Calculated properties

triclinic C14H4Cl6N4 [P-1, No. 2] by r2SCAN+D3(BJ)-ATM+SOC => volume 14 Å³/atom
monoclinic Al5BN5P [Cm, No. 8] by GGA-PBEsol => volume 11 Å³/atom
monoclinic Al2B4As3PSb2 [Cm, No. 8], ε_[010] = -3%, uniaxial by r²SCAN => volume 18 Å³/atom
tetragonal Cu5PO4Te [P4/nmm, No. 129] by HSEsol+SOC => volume 13 Å³/atom
Sc4Ag2MgAl [R-3m], +0.75% uniaxial strain along [11-20] by r²SCAN => volume 21 Å³/atom
trigonal InAlPAs [P3m1, No. 156] by SCAN => volume 24 Å³/atom
tetragonal W3Pt2Ni [P4/mmm, No. 123] by GGA-PBEsol => volume 14 Å³/atom
orthorhombic FePd2PtNi4 [Pmmm, No. 47] by HSE => volume 13 Å³/atom
hexagonal Mn2Co3Si [P6_3/mmc, No. 194] by rMS-RPBEl => volume 12 Å³/atom
orthorhombic Ag2NiGeSe4 [Pmn2_1, No. 31] by GGA-PBEsol => volume 23 Å³/atom
Cu3Au-type VPt3, under an applied pressure of 6 GPa by GGA-PBEsol => volume 14 Å³/atom; vs experiment: VPt3 (Pm-3m) at ambient pressure: volume 14.59 Å³/atom (diffraction)
hexagonal GaAlSe2 [P-6m2, No. 187], -2% (0001) biaxial strain by r2SCAN+D3(BJ) => volume 24 Å³/atom